Calculated properties

Within PET-OMat-S (machine-learned potential), α-quartz GeO2 (P3221, no. 154) is found to have an atomic volume of 14.4 Å³/atom. When GeO2 (P3221) is measured, the volume is 13.54 Å³/atom (298 K, diffraction).